First-principles data

[LDA] fcc Cu, external pressure of 7.5 GPa: calculated band-gap energy = 0.00 eV; vs expt.: Cu (Fm-3m) at ambient pressure: band gap 0 eV (a metal, no gap)
[PBEsol] Sc4NOCl4, two-dimensional (2D) nanosheet: calculated band-gap energy = 0.00 eV
[HSE06@PBE] monoclinic ordered Ge0.5Si0.5O2 in P2_1: calculated band-gap energy = 6.26 eV
[LDA+U] MgGe3O4 in I4mm: calculated band-gap energy = 1.67 eV
[r2SCAN] cubic CdO in Fm-3m (remark: doubtful: so small a gap may close between the k-points): calculated band-gap energy = 0.04 eV; vs expt.: optical gap 2.3 eV (direct)
[r²SCAN+rVV10] Sb4SeS in P-3m1: calculated band-gap energy = 0.00 eV
[HSE03] monoclinic ordered GeS0.5Se0.5 in Cc: calculated band-gap energy = 1.30 eV; vs expt.: GeS0.5Se0.5 (alloy, Pnma): band gap 1.28 eV (optical absorption)
[GLLB-SC] wurtzite InP, +2.4% [0001] uniaxial strain: calculated band-gap energy = 1.29 eV; vs expt.: InP (P63mc): band gap 1.42 eV (nanostructure, 300 K, photoluminescence)